* tetragonal LiMgPdAl (space group No. 129): DFT-r2SCAN cell volume per atom 15.3 Å3/atom
* orthorhombic Ba2ScF7 (space group No. 71): DFT-r2SCAN cell volume per atom 14.7 Å3/atom
* rhombohedral Ba2NH (barium hydride nitride) (space group No. 166): r²SCAN+rVV10 cell volume per atom 23.0 Å3/atom
* orthorhombic In2Se3 (diindium triselenide) (space group No. 44): DFT-r2SCAN cell volume per atom 30.1 Å3/atom; vs observed: In2Se3 (R-3m): volume = 27.85 Å³/atom (diffraction)
* trigonal Ag6O (space group No. 164): r²SCAN+rVV10 cell volume per atom 15.6 Å3/atom
* orthorhombic In5Sn3 (space group No. 51): DFT-r2SCAN cell volume per atom 30.8 Å3/atom
* LaAg2Sn2 (space group I4/mmm): DFT-r2SCAN cell volume per atom 24.7 Å3/atom
* orthorhombic PbHf2O5 (space group No. 38): DFT-HSE06 cell volume per atom 14.2 Å3/atom
* orthorhombic Hg2SiO4 (space group No. 70): r²SCAN+rVV10 cell volume per atom 13.8 Å3/atom
* cubic Li2PdCu (space group No. 225): DFT-PBEsol cell volume per atom 12.2 Å3/atom
* HgCdSiTe4 (space group P-421m): r²SCAN+rVV10 cell volume per atom 33.7 Å3/atom
* orthorhombic ZrSnO4 (space group No. 29): DFT-r2SCAN cell volume per atom 12.2 Å3/atom